Computed values

trigonal WMo3Se5Te3 in P3m1, no. 156, 4 GPa / GLLB-SC / computed VBM–CBM gap 0.49 eV
monoclinic In4NPAs2 in Cm, no. 8 / DFT-PBE / computed VBM–CBM gap 0.00 eV
trigonal MgP2H8 in P-3m1, no. 164 / rev-vdW-DF2 / computed VBM–CBM gap 0.00 eV
monoclinic Cs4P2S5 in Cm, no. 8, constrained to the Cs4V2S5 lattice / DFT-HSE06 / computed VBM–CBM gap 2.82 eV
monoclinic MgCd4S3Se2 in Cm, no. 8, constrained to the MgPb4S3Se2 lattice / PBE0@PBE / computed VBM–CBM gap 2.31 eV
HfZrN2 in P-3m1 / DFT-HSE06 / computed VBM–CBM gap 0.00 eV
monoclinic Zn6SSe5 in Cm, no. 8 / PBE0 / computed VBM–CBM gap 3.06 eV
orthorhombic Zr2TiWSi4 in Pmm2, no. 25 / DFT-PBEsol / computed VBM–CBM gap 0.00 eV
Sn2Ge2SSe2Te in Pm / HSE06@PBE / computed VBM–CBM gap 0.63 eV
hexagonal InGaO3 in P63/mmc, +1.5% uniaxial strain along [0001] / GW (G₀W₀@PBE) / computed VBM–CBM gap 2.86 eV [expt.: unstrained InGaO3 (β-Ga2O3 type, C2/m): band gap 3.3 eV (approximate)]
tetragonal SrAg2Si2 in I4/mmm, no. 139, 4 GPa / DFT-PBEsol / computed VBM–CBM gap 0.00 eV
tetragonal CdCo3O4 in P-4m2, no. 115 / DFT-PBE (remark: not the ground state) / computed VBM–CBM gap 0.00 eV
zinc-blende SiGe / GW (G₀W₀@PBE) / computed VBM–CBM gap 1.02 eV [expt.: Si0.5Ge0.5 (alloy, amorphous): optical gap 1.43 eV (film, hydrogenated a-Si,Ge:H, about 50 at.% Ge, magnetron sputtered, Tauc plot)]
tetragonal Ga5P3As2 in I-4m2, no. 119 / PBE+D3 / computed VBM–CBM gap 1.20 eV [expt.: GaAs0.4P0.6 (alloy, F-43m): band gap 2.1 eV (300 K)]
tetragonal Zn2TeSe in P-4m2, no. 115, under biaxial strain of +1% in the (100) plane / HSE06@PBE / computed VBM–CBM gap 1.58 eV [expt.: unstrained ZnSe0.5Te0.5 (alloy, F-43m): band gap 2.12 eV]
YAl3N4 in P-43m / HSE06@PBE / computed VBM–CBM gap 3.65 eV